First-principles data

DFT-r2SCAN gives PtTe5 (P2/m) a V/N of 30 Å^3/atom.

r2SCAN+rVV10 predicts that Nb2RhNiCu2Al2 (P-4m2) has a V/N of 14 Å^3/atom.

DFT-PBEsol predicts that CaSn4S5 (Immm) has a V/N of 24 Å^3/atom.

DFT-r2SCAN predicts that sperrylite (PtAs2) has a V/N of 18 Å^3/atom. Measurements on it find a volume of 17.70 Å³/atom (diffraction).

PET-MAD-S 1.6 (machine-learned potential) predicts that KSrHgAs (F-43m) has a V/N of 30 Å^3/atom.

HSE12 gives chalcopyrite MgSiP2 a V/N of 21 Å^3/atom. When it is measured, the volume is 20.65 Å³/atom (diffraction).

DFT-r2SCAN predicts that Ti4Ir3PtGe4 (P-43m) has a V/N of 17 Å^3/atom.

DFT-r2SCAN predicts that Nb11Os (Immm) (at 3 GPa) has a V/N of 17 Å^3/atom.

DFT-r2SCAN predicts that ordered Cs0.5Rb0.5ZnP (P-3m1) has a V/N of 27 Å^3/atom.

DFT-PBEsol gives ordered Na0.5Li1.5BeTe1.5S0.5 (Cm) a V/N of 21 Å^3/atom.

PET-OMat-S (machine-learned potential) gives Ag2InBS4 (I-4) ((001) in-plane biaxial strain of +3%) a V/N of 21 Å^3/atom.

DFT-HSE06 gives In2Ga4NP4As (P1) (+0.5% biaxial strain in the (100) plane) a V/N of 21 Å^3/atom.

DFT-r2SCAN predicts that Lu2In (P63/mmc) has a V/N of 26 Å^3/atom.

SevenNet-0 (machine-learned potential) predicts that Ni3In2Sn (P6/mmm) has a V/N of 18 Å^3/atom.

DFT-HSE06 gives AuZn5 (P-62m) (under 7.5 GPa pressure) a V/N of 14 Å^3/atom.

TM predicts that HfPtHg (P21/m) has a V/N of 18 Å^3/atom.

SCAN+rVV10 predicts that Ni3PdIn8 (Pm-3m) has a V/N of 20 Å^3/atom.

DFT-r2SCAN predicts that MgCdZnTe3 (Cm) has a V/N of 33 Å^3/atom.

DFT-PBEsol gives Nb2AlC (R-3m) a V/N of 15 Å^3/atom.

DFT-PBEsol predicts that HfNiP (P-6m2) ((0001) in-plane biaxial strain of +1.2%) has a V/N of 14 Å^3/atom.

DFT-PBEsol predicts that TaRuSi (Cmcm) has a V/N of 15 Å^3/atom.

r2SCAN+D3(BJ)-ATM gives BaCd2O3 (Immm) a V/N of 16 Å^3/atom.

r2SCAN-L predicts that RuCuAl6 (Fm-3m) has a V/N of 14 Å^3/atom.

optPBE-vdW predicts that CrAuTe4 (P2/m) (remark: not the ground state) has a V/N of 29 Å^3/atom.